First-principles data

Q: What does HSE give for LiGeBiSe3 (space group P3m1) (P3m1 order with 50% unlike pairs)?
A: The V/N is 24 Å^3/atom.

Task: estimate the SevenNet-l3i5 (machine-learned potential) result for Mg3WCu12 (space group P4/mmm).
Answer: V/N 13 Å^3/atom

Q: What does r²SCAN give for BAlSb2 (space group Cm)?
A: The V/N is 20 Å^3/atom.

Task: estimate the r²SCAN result for WNbTa6C4N4 (space group Fmm2) (+1% [010] uniaxial strain).
Answer: V/N 11 Å^3/atom

Task: estimate the r²SCAN result for Li3VS3Te (space group R3m).
Answer: V/N 28 Å^3/atom

Q: What does MACE-MPA-0 (machine-learned potential) give for ZrSn3S7Se (space group R3m)?
A: The V/N is 25 Å^3/atom.

Task: estimate the DFT-LDA result for Au (space group Fm-3m) (+0.75% biaxial strain parallel to (111)).
Answer: V/N 17 Å^3/atom
Experiment gives unstrained Au (Fm-3m) a volume of 16.96 Å³/atom (diffraction).

Q: What does r²SCAN give for Zn2Hg2BeS5 (space group C222_1)?
A: The V/N is 21 Å^3/atom.